First-principles data

Calculations on PtNi intermetallic in Pmmn with optPBE-vdW yield a cell volume per atom of 13.7 Å³/atom.

With LDA, we obtain for Au5In2Sn2 intermetallic in P-3m1 (at a pressure of 1 GPa) (remark: doubtful: it relaxed to a cell whose proportions differ from the given one's by over 8%) a cell volume per atom of 20.2 Å³/atom.

With MACE-MPA-0 (machine-learned potential), we obtain for WC in P4/nmm a cell volume per atom of 10.4 Å³/atom. When WC (P-6m2) is measured, the volume is 10.32 Å³/atom (diffraction).

With GGA-PBEsol, we obtain for Ag2Al3 intermetallic in I4/mmm a cell volume per atom of 16.3 Å³/atom.

Calculations on MgYCu2 intermetallic in P63/mmc (at a pressure of 10 GPa) with r²SCAN yield a cell volume per atom of 16.7 Å³/atom.

With GGA-PBEsol, we obtain for FeCo5Zn2 in I4/mmm a cell volume per atom of 11.1 Å³/atom.

With r²SCAN, we obtain for LaLu3As4 in Cmmm a cell volume per atom of 24.7 Å³/atom.

Calculations on SiGe3N4O2 in P1 ((001) biaxial strain, ε = +4.5%) with GGA-PBEsol yield a cell volume per atom of 14.2 Å³/atom.